DFT results

HfWGeSi3 in P4mm, tetragonal was studied in r²SCAN, where its electrical resistivity at 300 K equals 18.8 uOhm cm. Within rVV10, 2H-TaS2 in P6_3/mmc, hexagonal (uniaxial strain ε = -1.5% along [1-100]) (remark: without LO-TO splitting) is found to have a highest Γ-point phonon frequency of 385 cm-1. In the lab, unstrained TaS2 (2H, P63/mmc) shows a highest zone-centre phonon of 404 cm⁻¹ (single crystal, 300 K, Raman spectroscopy). HfTaWMo in Pmmm, orthorhombic was studied in PET-MAD-S 1.6 (machine-learned potential), where its mean atomic volume equals 17.5 Å³/atom. Within LDA+SOC, NbMoAl10 in P312, trigonal is found to have a mean atomic volume of 15.3 Å³/atom. Within PET-MAD-S 1.6 (machine-learned potential), NaLiAgP in F-43m, cubic is found to have a B0 of 55 GPa. Within r²SCAN, Y2O3 in P6_3/mmc, hexagonal is found to have a formation energy per atom of -3.77 eV per atom. Measurements on Y2O3 (Ia-3) find a formation enthalpy of -1900 kJ/mol, or -3.9 eV/atom (298 K). SP2O6F2 in P-3 was studied in DFT-LDA, where its computed VBM–CBM gap equals 3.32 eV. Within rVV10, BaSr2Mg6N6 in P-31m, trigonal (remark: doubtful: it includes the strain energy of another functional's geometry) is found to have a formation energy per atom of -0.79 eV per atom.